DFT results

RhAl (No. 123), constrained to the AgAl lattice by LDA => resistivity times mean free path, ρλ (in the basal plane) 10.20 10⁻¹⁶ Ω m², resistivity times mean free path, ρλ (along c) 6.548 10⁻¹⁶ Ω m²
CsNO3 (No. 59), (100) plane strained biaxially by -1% by r2SCAN => longest distance from N to its first shell of neighbours 1.256 Å, strain normal to the (100) plane 0.726 %
Ba2FeH6 (No. 225) by PET-OMat-S (machine-learned potential) => bulk modulus 41 GPa
CdTl2Cl2 (No. 139) by PBEsol (remark: doubtful: the cell is unstable against strain in DFT) => elastic constant C11 9.39 GPa, elastic constant C12 15.91 GPa, elastic constant C13 9.97 GPa, elastic constant C33 20.03 GPa, elastic constant C44 -3.57 GPa
Pb4Se2STe (No. 8) by GFN1-xTB (tight binding) (remark: without LO-TO splitting) => top optical phonon 249 cm-1
EuSrSb2As2 (No. 6) by PBEsol => density of states within about 0.2 eV of the Fermi level 0.737 states/eV per atom, largest spin moment on one atom 6.694 μB
rock salt InN by PET-OMAD-S (machine-learned potential) (remark: without LO-TO splitting) => top optical phonon 295 cm-1; vs measured: InN (F-43m): highest zone-centre phonon 457 cm⁻¹ (film, Raman scattering)
Mo3SSe4Te (No. 8), under biaxial strain of -3.6% in the (100) plane, other dimensions fixed by optB86b-vdW => theoretical smallest direct gap 1.197 eV